crystal & space group & case & method & remark & result & experiment \\
\hline
w-boron nitride & P6$_3$mc, hexagonal & - & HSE06 & - & calculated widest gap in the density of states around E$_F$ 6.535 eV; calculated highest occupied to lowest unoccupied eigenvalue gap 6.535 eV & BN (hexagonal, P63/mmc): band gap = 6.0 eV (direct) \\
2H-gallium(II) sulfide & - & - & N12 & - & calculated widest gap in the density of states around E$_F$ 1.837 eV; calculated highest occupied to lowest unoccupied eigenvalue gap 1.837 eV & band gap = 2.62 eV (beta, hexagonal layered, single crystal, 10 K, optical transmission) \\
In$_4$Se$_3$S & P-3m1, trigonal & V$_\text{Se}$[0] (site 2 of 3), cell size N$_{atoms}$ = 48 & rVV10 & - & calculated widest gap in the density of states around E$_F$ 0.438 eV; calculated highest occupied to lowest unoccupied eigenvalue gap 0.438 eV & - \\
potassium hexabromotellurate & P2$_1$/c, monoclinic & Cl$_\text{Br}$ (site 1 of 3), 4.17% Cl doping & sX-LDA & - & calculated widest gap in the density of states around E$_F$ 2.786 eV; calculated highest occupied to lowest unoccupied eigenvalue gap 2.786 eV & undoped K2TeBr6 (P21/c): optical gap = 2.17 eV (optical) \\
Na$_5$CuO$_2$S & P4/mmm, tetragonal & Mg$_\text{Cu}$, 1 in every 4 substituted & HSE06 & - & calculated widest gap in the density of states around E$_F$ 1.794 eV; calculated highest occupied to lowest unoccupied eigenvalue gap 0.366 eV; total magnetic moment per cell 1 μ_B; largest local magnetic moment (spin contribution) 0.045 μ_B & - \\
Li$_2$B$_2$S$_5$ & Cmcm, orthorhombic & Se$_\text{S}$ (site 1 of 3), 1 in every 30 substituted & HSE06 & - & calculated widest gap in the density of states around E$_F$ 3.339 eV; calculated highest occupied to lowest unoccupied eigenvalue gap 3.339 eV & - \\
Cd$_6$S$_5$Se & C2, monoclinic & V$_\text{S}$[0] (site 1 of 3), cell size N$_{atoms}$ = 36 & r2SCAN50 & - & calculated widest gap in the density of states around E$_F$ 4.815 eV; calculated highest occupied to lowest unoccupied eigenvalue gap 4.815 eV & - \\
ilmenite-type ZnTiO3 & R-3 & - & AM05 & - & calculated widest gap in the density of states around E$_F$ 3.090 eV; calculated highest occupied to lowest unoccupied eigenvalue gap 3.090 eV & band gap = 3.1 eV \\
Mo$_4$SSe$_6$Te & P3m1, trigonal & Cl$_\text{Se}$ (site 2 of 6), 1 in every 24 substituted & r2SCAN+D3(BJ) & - & calculated widest gap in the density of states around E$_F$ 0.499 eV; calculated highest occupied to lowest unoccupied eigenvalue gap 0.000 eV & - \\
MgZn2O3 & Cc & - & SOGGA & - & calculated widest gap in the density of states around E$_F$ 1.384 eV; calculated highest occupied to lowest unoccupied eigenvalue gap 1.384 eV & MgZn2O3 (alloy, P63mc): band gap = 3.99 eV (film, optical transmission) \\
Te$_4$O$_9$ & R-3, rhombohedral & Cr$_\text{Te}$ (6-fold site), 1 in every 8 substituted & DD-r2SCANH & - & calculated widest gap in the density of states around E$_F$ 2.790 eV; calculated highest occupied to lowest unoccupied eigenvalue gap 2.790 eV & - \\
FrRb$_4$H$_5$ & Immm, orthorhombic & - & DD-RSH-CAM & - & calculated widest gap in the density of states around E$_F$ 5.345 eV; calculated highest occupied to lowest unoccupied eigenvalue gap 5.345 eV & - \\
ScGaAlInN$_4$ & Pm, monoclinic & Ti$_\text{Sc}$, 1 in every 4 substituted & HSE06 & - & calculated widest gap in the density of states around E$_F$ 2.808 eV; calculated highest occupied to lowest unoccupied eigenvalue gap 0.000 eV & - \\
CdZn$_6$Te$_7$ & R3m, rhombohedral & Cl$_\text{Te}$ (site 6 of 7), 14.3% Cl doping & HSE06 & - & calculated widest gap in the density of states around E$_F$ 0.698 eV; calculated highest occupied to lowest unoccupied eigenvalue gap 0.000 eV & - \\
Zr2Br3Cl3 & P-62m & S substituting for Cl, 1 in 9 & HSE06+D3(BJ) & doubtful: the cells may differ in a second way, such as a distortion that only some of them made, so their differences needn't come from the stated change & calculated widest gap in the density of states around E$_F$ 0.875 eV; calculated highest occupied to lowest unoccupied eigenvalue gap 0.000 eV & - \\
ZnIn$_6$P$_5$As$_2$ & C2, monoclinic & widely separated impurity pair & AM05 & - & calculated widest gap in the density of states around E$_F$ 0.410 eV; calculated highest occupied to lowest unoccupied eigenvalue gap 0.000 eV & - \\
Hg$_2$Zn$_2$S$_3$Se & Pm, monoclinic & Cl$_\text{S}$ (site 2 of 3), 1 in every 12 substituted & HSE06 & - & calculated widest gap in the density of states around E$_F$ 1.147 eV; calculated highest occupied to lowest unoccupied eigenvalue gap 0.000 eV & - \\
Cd$_5$ZnS$_4$Te$_2$ & P3m1, trigonal & V$_\text{Cd}$[0] (site 4 of 5), cell size N$_{atoms}$ = 36 & TASK & doubtful & calculated widest gap in the density of states around E$_F$ 1.233 eV & - \\
Rb$_3$NaW$_2$O$_8$ & P-3m1, trigonal & Mo$_\text{W}$, 1 in every 6 substituted & LC-ωPBE & - & calculated widest gap in the density of states around E$_F$ 11.95 eV; calculated highest occupied to lowest unoccupied eigenvalue gap 11.95 eV & - \\
CsLiCd3O4 & Cm & neutral O vacancy (site 3 of 4), 27-atom cell & HISS & - & calculated widest gap in the density of states around E$_F$ 2.340 eV; calculated highest occupied to lowest unoccupied eigenvalue gap 2.340 eV & - \\
Cd$_2$HgZn$_3$S$_6$ & P3m1, trigonal & Ga$_\text{Zn}$ (site 1 of 3), 1 in every 12 substituted & PBEsol & doubtful: the moment doesn't fit the electron count, so bands are partly filled on this k-mesh & calculated widest gap in the density of states around E$_F$ 0.498 eV; calculated highest occupied to lowest unoccupied eigenvalue gap 0.000 eV & - \\
AuCuGa$_2$O$_4$ & P-6m2, hexagonal & Ag$_\text{Cu}$, 1 in every 4 substituted & HSE12s & - & calculated widest gap in the density of states around E$_F$ 1.585 eV; calculated highest occupied to lowest unoccupied eigenvalue gap 1.585 eV & - \\
CdSnPSb & Cc, monoclinic & - & HSE06 & - & calculated widest gap in the density of states around E$_F$ 0.595 eV; calculated highest occupied to lowest unoccupied eigenvalue gap 0.595 eV & - \\
InAl$_3$P$_3$As & P1, triclinic & - & HSE06 & - & calculated widest gap in the density of states around E$_F$ 2.163 eV; calculated highest occupied to lowest unoccupied eigenvalue gap 2.163 eV & - \\
zinc-blende AlP & F-43m & Pd substituting for Al, 1 in 27 & r2SCAN & doubtful: the moment doesn't fit the electron count, so bands are partly filled on this k-mesh & calculated widest gap in the density of states around E$_F$ 0.899 eV; calculated highest occupied to lowest unoccupied eigenvalue gap 0.000 eV & undoped AlP (zincblende, F-43m): band gap = 2.45 eV (298 K, indirect) \\
Cd$_4$HgS$_3$Te$_2$ & Cm, monoclinic & Hg$_\text{Te}$[0] (next to 3 Cd and 1 Hg), cell size N$_{atoms}$ = 30 & B3LYP & - & calculated widest gap in the density of states around E$_F$ 1.590 eV; calculated highest occupied to lowest unoccupied eigenvalue gap 1.590 eV & - \\
BeZnTe$_2$ & P-4m2, tetragonal & Ar$_\text{i}$[0], cell size N$_{atoms}$ = 32 & PBEsol & - & calculated widest gap in the density of states around E$_F$ 1.431 eV; calculated highest occupied to lowest unoccupied eigenvalue gap 1.431 eV & - \\
MgV$_2$P$_2$O$_{10}$ & C2/m, monoclinic & Vac$_\text{O}$[0] (site 1 of 4), cell size N$_{atoms}$ = 30 & HSE06 & doubtful & calculated widest gap in the density of states around E$_F$ 2.496 eV & - \\
Ag2ZnSnS2Te2 & Fmm2 & neutral Sn-on-Te antisite, 32-atom cell & HSE06 & - & calculated widest gap in the density of states around E$_F$ 0.479 eV; calculated highest occupied to lowest unoccupied eigenvalue gap 0.479 eV & - \\
Rb3LuP2O8 & P-3m1 & - & r2SCAN+D4 & - & calculated widest gap in the density of states around E$_F$ 5.605 eV; calculated highest occupied to lowest unoccupied eigenvalue gap 5.605 eV & - \\
Ca4Mg3H14 & P31m & neutral Mg vacancy, 63-atom cell & HSE06 & - & calculated widest gap in the density of states around E$_F$ 3.669 eV; calculated highest occupied to lowest unoccupied eigenvalue gap 3.669 eV & - \\
K$_2$SrThS$_4$ & P2/m, monoclinic & V$_\text{K}$[0] (site 1 of 2), cell size N$_{atoms}$ = 48 & B3PW91 & - & calculated widest gap in the density of states around E$_F$ 3.202 eV; total magnetic moment per cell 1 μ_B; largest local magnetic moment (spin contribution) 0.082 μ_B & - \\